According to MACE-MPA-0 (machine-learned potential), PdAu (Pm-3m) has a volume of 17 Å³/atom. According to DFT (PBE), ordered Sn0.25Ge0.75 (P-3m1) (under biaxial strain of +1.5% in the (0001) plane) has a volume of 28 Å³/atom. At the MACE-MPA-0 (machine-learned potential) level, HfWCAl (R3m) shows an elastic constant C44 of 61.92 GPa, a Poisson's ratio (Hill average) of 0.318, a longitudinal speed of sound in a polycrystal of 5.076 km/s, a transverse speed of sound in a polycrystal of 2.622 km/s and an elastic Debye temperature of 354.2 K. At the DFT (PBEsol) level, AlGaInP3 (Imm2) shows a hole mass (harmonic mean over directions) of 0.232 m_e, a shear modulus (Hill average) of 42.17 GPa, a Young's modulus (Hill average) of 107.4 GPa, a Poisson's ratio (Hill average) of 0.273 and a Vickers hardness (empirical estimate) of 6.367 GPa. According to BLYP, B2Ba2HgO6 (R-3m) (at 12 GPa) has a calculated band gap of 2.0 eV. According to mBJ, HfO8Si2Sn (I-4m2) has a hole mass (harmonic mean over directions) of 2.946 m_e. According to PBEsol0, Hf2O9Pb3Sn (P4/mmm) has a calculated band gap of 4.2 eV. At the GFN1-xTB (tight binding) level, ordered Sn0.25Si0.25Ge0.5 (Pm) shows an energy relative to the Pm order with 56% unlike pairs of -1.806 meV/atom. According to PBE+U, LiNiGe2O6 (C222) has a net magnetic moment of 0.0 μB/atom. According to DFT (LDA), GeHfO6V (P3m1) (at 10 GPa) has a volume of 9 Å³/atom. According to PET-OMAD-S (machine-learned potential), A15 Nb3Pb has a volume of 19 Å³/atom. Experimentally, it has a volume of 18.96 Å³/atom (diffraction). At the DFT (PBE) level, Al4Fe4Ti3 (Immm) shows a calculated gap between filled and empty bands at the mesh's k-points, which can be wider than the band gap (0 if under 0.1 eV) of 0.00 eV. At the PBE0@PBE level, β-tridymite SiO2 (P63/mmc) (+2.4% uniaxial strain along [11-20], other dimensions held) shows a calculated band gap of 7.9 eV. In the lab, unstrained SiO2 (amorphous, fused silica) shows a band gap of 9.0 eV (298 K). According to DFT (PBE), Hf2N2O (Imm2) has a hole mass (harmonic mean over directions) of 1.875 m_e, a shear modulus (Hill average) of 22.30 GPa, a Young's modulus (Hill average) of 60.67 GPa, a Poisson's ratio (Hill average) of 0.360 and a longitudinal speed of sound in a polycrystal of 3.960 km/s. At the DFT (r2SCAN) level, TaNb2AsO10 (Pm) shows a mean electron effective mass of 0.75 m_e. According to DFT (PBEsol), PtHg2 (P4/mmm) (-3% uniaxial strain along [110]) has a volume of 22 Å³/atom. When unstrained PtHg2 (P4/mmm) is measured, the volume is 21.33 Å³/atom (diffraction). At the DFT (LDA) level, AlB3N4 (Pmm2) shows a volume of 10 Å³/atom. According to HSE06@PBE, a sheet of MoSSe has a calculated band gap of 2.0 eV. At the GW (G0W0@PBE) level, AsMg3P (Pmm2) (under biaxial strain of +3% in the (001) plane) shows a calculated smallest direct gap of 1.805 eV. According to DFT (PBEsol), TiGeSi4N8 (Pm) has a formation energy of -1.0 eV/atom. At the SevenNet-0 (machine-learned potential) level, CdSb2Ti (R3m) (remark: doubtful: it relaxed to a cell whose proportions differ from the given one's by over 8%) shows a volume of 26 Å³/atom. At the PET-MAD-S 1.6 (machine-learned potential) level, NiAs-type titanium arsenide (under biaxial strain of +0.8% in the (0001) plane) shows an energy relative to the unstrained cell of 1.479 meV/atom and a mean in-plane stress, positive in tension of 1.681 GPa. According to DFT (PBEsol), a free-standing 2D crystal of BrGe2IP2Sn2 (remark: doubtful) has an ionization energy of 5.3 eV. According to rSCAN, MoN4W2Zr (P3m1) has a calculated band gap of 0.0 eV.